{"formula": "cubic cadmium(II) telluride", "case": "+1% biaxial strain in the (110) plane", "xc": "r²SCAN", "volume [Å³ per atom]": 35.6, "experiment": "unstrained CdTe (F-43m): volume 34.01 Å³/atom (diffraction)"}
{"formula": "monoclinic GaAg2BTe2Se2", "sg": "C2", "xc": "r²SCAN", "electron effective mass [electron masses]": 0.12}
{"formula": "orthorhombic Ga2BP3", "sg": "Imm2", "xc": "rMS-RPBEl", "formation energy [eV per atom]": -0.29}
{"formula": "rhombohedral Mg4HgSTe4", "sg": "R3m", "xc": "PET-MAD-S 1.6 (machine-learned potential)", "lowest optical phonon at the zone centre (negative if imaginary) [cm⁻¹]": 21.27}